r²SCAN+rVV10 predicts that potassium zinc zirconium selenide (K2ZnZrSe4) (Cm, no. 8) has a magnetic moment per atom of 0.00 μB per atom.

r²SCAN+D4 gives scandium telluride (ScTe3) (P3m1, no. 156) a formation enthalpy of -0.69 eV per atom.

DFT-HSE06 gives lithium manganese oxide (Li2Mn2O7) (C2/c, no. 15) a computed lowest direct bandgap of 1.75 eV.

DFT-HSE06 gives TlIn7Ga16N24 (Pm) a computed band gap including spin-orbit coupling of 2.05 eV, a mass per unit volume of 6.74 g/cm^3 and a ΔE vs. competing phases of 78 meV/atom.

the study of a defect (r²SCAN, against HSE06's band edges) predicts that interstitial Ru in SrNdAlGeO6 (P42/m) has a ΔE_f of the defect at midgap under optimal growth conditions for its formation of 8.11 eV and a formation energy of interstitial Ru at mid-gap, referenced to elemental Ru of 8.11 eV.

When Ti2N (P42/mnm) is measured, the density is 4.91 g/cm³ (X-ray density). DFT-r2SCAN gives ε-Ti2N a mass per unit volume of 4.95 g/cm^3, a ΔE vs. competing phases of -52 meV/atom, a crystal binding energy relative to isolated atoms of 6.18 eV per atom and a N(E_F) of 0.45 per eV per atom.

DFT-HSE06 predicts that CeIn(BO3)2 (R-3, no. 148) has an average volume per atom of 12.0 Å3/atom.

DFT-r2SCAN gives copper cadmium hafnium sulfide (Cu2CdHfS4) (I-4, no. 82) a compression modulus of 74 GPa.

DFT-r2SCAN gives half-Heusler ThPtSn(111) a surface energy of 1.49 J/m2.

DFT-r2SCAN predicts that the (001) surface of NiCu16ZnGe6 (Pm) (remark: on the Cu2ZnGe3 side of (001), nearest to Ni) has a r²SCAN barrier height E_b for dissociative chemisorption of gaseous H2 of 0.4 eV.

DFT-r2SCAN gives niobium manganese silicide (NbMnSi) (P-62m, no. 189) a formation enthalpy of -0.60 eV per atom.

DFT-r2SCAN gives LaGdUO6 (P21/m) a magnetic moment per atom of 0.00 μB per atom.

r²SCAN+rVV10 predicts that La2Te2O7 (Fd-3m, no. 227) has a mass per unit volume of 6.45 g/cm^3, a ΔE vs. competing phases of 197 meV/atom and a crystal binding energy relative to isolated atoms of 5.29 eV per atom.

When As (R-3m) is measured, the volume is 21.30 Å³/atom (4 K, diffraction). r²SCAN+rVV10 predicts that As (P-3m1, no. 164) has an average volume per atom of 25.2 Å3/atom.

r²SCAN+rVV10 gives sodium platinum scandium iodide (NaPtSc6I12) (R-3, no. 148) (remark: the magnetic order is undecided) a largest local moment of 0.08 Bohr magnetons and a magnetization of 0.02 T.

DFT-r2SCAN gives the (151) facet of Au5Zn intermetallic (Cmmm, no. 65) a work function of 5.02 eV.